Computed values

In experiments on unstrained ZnO (hexagonal, P63mc), the bulk modulus is 143.5 GPa (single crystal, 293 K, Reuss value from single-crystal elastic constants).
Q: What does PBEsol give for wurtzite ZnO [P63mc] (-2.25% biaxial strain in the (0001) plane)?
A: The bulk modulus is 160 GPa.

Task: estimate the PET-OMAD-S (machine-learned potential) result for HfZrTi2N2 [Amm2].
Answer: bulk modulus 188 GPa

Q: What does PBEsol give for Ti3CdC [Pm-3m]?
A: The bulk modulus is 158 GPa.

Q: What does PET-MAD-S 1.6 (machine-learned potential) give for Co2LiNaO4 [R-3m, #166] (periodic 1/1 multilayer)?
A: The bulk modulus is 149 GPa.

Task: estimate the PET-OMAD-S (machine-learned potential) result for V2TaB6 [R-3m, #166].
Answer: bulk modulus 262 GPa

Task: estimate the PBEsol result for PbSn3Te4 [Pm-3m, #221].
Answer: bulk modulus 47 GPa

Task: estimate the PBEsol result for IrCu [P4/mmm].
Answer: bulk modulus 264 GPa

Q: What does PBEsol give for Ca6As2PI3 [C2/m]?
A: The bulk modulus is 35 GPa.

Task: estimate the PET-MAD-S 1.6 (machine-learned potential) result for ZrNbCN [P3m1].
Answer: bulk modulus 263 GPa

Q: What does PET-OMat-S (machine-learned potential) give for TiPdGe [F-43m]?
A: The bulk modulus is 135 GPa.

Task: estimate the PET-OMAD-S (machine-learned potential) result for VRb3O8 [I-42m, #121].
Answer: bulk modulus 34 GPa

Q: What does PBEsol give for MoWCSi [Pmm2, #25]?
A: The bulk modulus is 265 GPa.

In experiments on AlN (wurtzite, P63mc), the bulk modulus is 208 GPa (powder, high-pressure XRD).
Q: What does PBEsol give for wurtzite AlN [P63mc] (at 15 GPa)?
A: The bulk modulus is 258 GPa.

Task: estimate the PBEsol result for TaVMoC2 [R3m].
Answer: bulk modulus 286 GPa

Q: What does PBEsol give for ordered Si0.5Ge0.5 [P-3m1, #164] (uniaxial [0001] strain of +2.4%)?
A: The bulk modulus is 74 GPa.

Q: What does r2SCAN give for AlB2-type niobium diboride [P6/mmm, #191]?
A: The bulk modulus is 296 GPa.

Q: What does PET-OMat-S (machine-learned potential) give for Mo3Nb [P4/mmm, #123]?
A: The bulk modulus is 231 GPa.

Task: estimate the PBEsol result for LaSe (lanthanum monoselenide) [Fm-3m, #225] (constrained to the LaSb lattice).
Answer: bulk modulus 25 GPa

Task: estimate the PBEsol result for GeSi3 [Fmm2] (+2% uniaxial strain along [100]).
Answer: bulk modulus 75 GPa

Q: What does PET-OMAD-S (machine-learned potential) give for ZrBeSi [P63/mmc, #194]?
A: The bulk modulus is 132 GPa.

Measurements on MoB2 (P6/mmm) find a bulk modulus of 317 GPa (powder, synchrotron XRD in a diamond anvil cell to 32.1 GPa).
Q: What does r2SCAN give for MoB2 (molybdenum diboride) [P6/mmm, #191] (constrained to the VB2 lattice)?
A: The bulk modulus is 500 GPa.

Q: What does PBEsol give for ZnSiN2 [P3m1] (+2% biaxial strain in the (0001) plane)?
A: The bulk modulus is 165 GPa.

Task: estimate the PBEsol result for ordered Ta0.75Nb0.25C [I4/mmm, #139].
Answer: bulk modulus 340 GPa

Measurements on LiF (Fm-3m) at ambient pressure find a bulk modulus of 67.1 GPa.
Task: estimate the PBE result for rock-salt lithium fluoride (pressurized to 15 GPa).
Answer: bulk modulus 125 GPa

Task: estimate the PBEsol result for B2 RhAl [Pm-3m].
Answer: bulk modulus 213 GPa

Q: What does PBEsol give for NiRuHfSi2 [I-4m2, #119]?
A: The bulk modulus is 203 GPa.

Q: What does PET-OMAD-S (machine-learned potential) give for antifluorite disodium selenide?
A: The bulk modulus is 23 GPa.

Task: estimate the PET-OMAD-S (machine-learned potential) result for ZnBa [Pm-3m, #221].
Answer: bulk modulus 23 GPa

In experiments on CdS (P63mc) at ambient pressure, the bulk modulus is 64.3 GPa.
Q: What does PBE give for cubic cadmium monosulfide [F-43m, #216] (pressurized to 2 GPa)?
A: The bulk modulus is 62 GPa.

Q: What does PBEsol give for In2GaAsSb2 [I-4m2]?
A: The bulk modulus is 49 GPa.

Q: What does PBEsol give for BPSe4 [I-4, #82]?
A: The bulk modulus is 30 GPa.

Q: What does PBEsol give for 2H delafossite silver indium oxide?
A: The bulk modulus is 124 GPa.